Calculated properties

rigid-ion Morse (force field) run on rutile GeO₂, +1.5% biaxial strain in the (110) plane finished: average volume per atom = 9.6 Å^3/atom [experimental value: unstrained GeO2 (P42/mnm): volume 9.21 Å³/atom (diffraction)]
r²SCAN run on GaSc₃O₆ (space group R3̄, rhombohedral) finished: minimum optical phonon frequency ω_min at the Γ point (imaginary modes negative) = 173.7 cm-1, ⟨ε_∞⟩ = 4.168, long-wavelength refractive index n_∞ averaged over polarisation directions = 2.042, linear birefringence (e-ray index minus o-ray index) = -0.098
GFN1-xTB (tight binding) run on ordered Ge₀.₅Si₂.₅N₄ (space group R3̄m, rhombohedral) finished: C33 = 484.6 GPa, C44 = 161.3 GPa
PET-MAD-S 1.6 (machine-learned potential) run on AlSc₂N₃ (space group I4/mmm, tetragonal) finished: formation energy = -1.87 eV/atom
TPSS run on Ba₂BiTaO₆ (space group P4/mmm, tetragonal), at 16 GPa finished: average volume per atom = 14.5 Å^3/atom
PBE+U run on half-Heusler TaFeSb (space group F-43m) finished: theoretical minimum direct band gap = 1.574 eV
PBEsol run on rutile NiF₂ (space group P4₂/mnm, tetragonal), -1.2% biaxial strain in the (001) plane finished: out-of-plane strain ε_⊥ for the (001) orientation = 1.136 %
PBEsol run on InB₂N₃ (space group Cmc2₁, orthorhombic), +0.75% biaxial strain in the (100) plane finished: minimum optical phonon frequency ω_min at the Γ point (imaginary modes negative) = 86.70 cm-1
MACE-MPA-0 (machine-learned potential) run on CsCl-type TiAu (remark: without LO-TO splitting) finished: maximum zone-center phonon frequency (no LO-TO splitting) = 121 cm-1
r²SCAN run on YTaO₄ (space group I4̄m2, tetragonal), +1.6% biaxial strain in the (001) plane finished: strain energy = 6.577 meV per atom, average of the two in-plane principal stresses (tension taken as positive) = 4.579 GPa
PET-OMat-S (machine-learned potential) run on FeCoNi₂ (space group Cmmm, orthorhombic) finished: average volume per atom = 11.0 Å^3/atom
PBEsol run on Ag₃AsSe₃ (space group R3c, rhombohedral), +2.25% biaxial strain in the (0001) plane (remark: doubtful: the gap is so narrow that the bands may be inverted) finished: directionally averaged hole effective mass (harmonic mean) = 0.367 m₀
PBEsol run on CaSrSn₂O₆ (space group P4/mmm, tetragonal), at 3 GPa finished: m_e* = 0.22 m₀
r²SCAN run on Ti₃NbSi₂Ge₂ (space group Pmmm, orthorhombic), at 16 GPa finished: theoretical band gap E_g = 0.00 eV
PBEsol run on ordered Hf₀.₅Zr₀.₅O₂ (space group P2₁/m, monoclinic), +2% biaxial strain in the (001) plane finished: average volume per atom = 11.2 Å^3/atom
PET-OMat-S (machine-learned potential) run on LiPt₆Pd (space group P4/mmm, tetragonal) finished: average volume per atom = 15.0 Å^3/atom
LAK run on RhRu₂Al₃ (space group P3̄m1, trigonal) finished: formation energy = -0.92 eV/atom
r²SCAN run on MgZn₄CuO₆ (space group P3m1, trigonal), on the lattice of MgZn4CdO6 finished: magnetic moment = 0.08 μB per atom
PET-OMat-S (machine-learned potential) run on MoWAl (space group I4mm) finished: shear modulus (VRH average) = 80.10 GPa, modulus of elasticity (Hill average) = 210.8 GPa, C11 = 279.6 GPa, C12 = 155.7 GPa, C13 = 149.5 GPa, C33 = 251.0 GPa
PBE+D3(BJ) run on AuCuSn8 (space group C222), +1% uniaxial strain along [010] finished: average volume per atom = 25.0 Å^3/atom
PBEsol run on Ru₂RhPt (space group P2/m, monoclinic), at 5 GPa finished: average volume per atom = 13.6 Å^3/atom
PBE0 run on Ga₃P₂As (space group I4̄m2, tetragonal) finished: theoretical minimum direct band gap = 2.881 eV
PBE run on Zn4S3Se (space group R3m) finished: unit-cell parameter a = 3.902 Å, c = 38.25 Å, mass density = 4.313 g cm⁻³, nearest-neighbor distance averaged over all atoms = 2.370 Å
vdW-DF-cx run on In₂Ga₃Sb₂As₃ (space group Imm2, orthorhombic) finished: theoretical band gap E_g = 0.00 eV
PBE run on Co2Ni3Cu2 (space group R3m), -2% biaxial strain in the (0001) plane finished: unit-cell parameter a = 2.451 Å, c = 43.84 Å, mass density = 9.197 g cm⁻³, nearest-neighbor distance averaged over all atoms = 2.451 Å, minimum distance from Cu to its nearest neighbors = 2.451 Å, maximum first-shell Cu–neighbour separation r_max = 2.585 Å
MACE-MPA-0 (machine-learned potential) run on BSbO₄ (space group P3₁21, trigonal) finished: formation energy = -1.78 eV/atom
PBE run on Fe₂ScIn₃S₈ (space group R3̄m, rhombohedral), +0.75% biaxial strain in the (0001) plane finished: DOS within ~0.4 eV of E_F = 0.389 states/eV per atom, spin polarization P close to the Fermi level = -97.85 %, largest local spin magnetic moment μ_spin = 3.277 Bohr magnetons, strain energy = 0.907 meV per atom, average of the two in-plane principal stresses (tension taken as positive) = 0.951 GPa
HSE06@PBE run on LaLuO₃ (space group P3m1, trigonal), -0.75% uniaxial strain along [11-20] (remark: doubtful: the k-points may have missed a band edge, or a crossing of bands) finished: theoretical band gap E_g = 5.98 eV [experimental value: LaLuO3 (Pnma): optical gap 5.6 eV (at an unstated temperature, on a single crystal)]
r²SCAN run on NaAuRe2O8 (space group I-4), at 1.5 GPa finished: average volume per atom = 13.5 Å^3/atom
r2SCAN+rVV10 run on ordered GeS₀.₂₅Te₀.₇₅ (space group Pm, monoclinic), +3% biaxial strain in the (010) plane finished: average volume per atom = 27.2 Å^3/atom
B3LYP run on ordered InP₀.₅As₀.₅ (space group P4̄m2, tetragonal), +1.5% uniaxial strain along [001] finished: theoretical minimum direct band gap = 1.030 eV
PBEsol run on Ta3Zn (space group Pmm2) finished: unit-cell parameter a = 2.809 Å, length of lattice vector b = 4.765 Å, c = 5.084 Å, mass density = 14.84 g cm⁻³, nearest-neighbor distance averaged over all atoms = 2.809 Å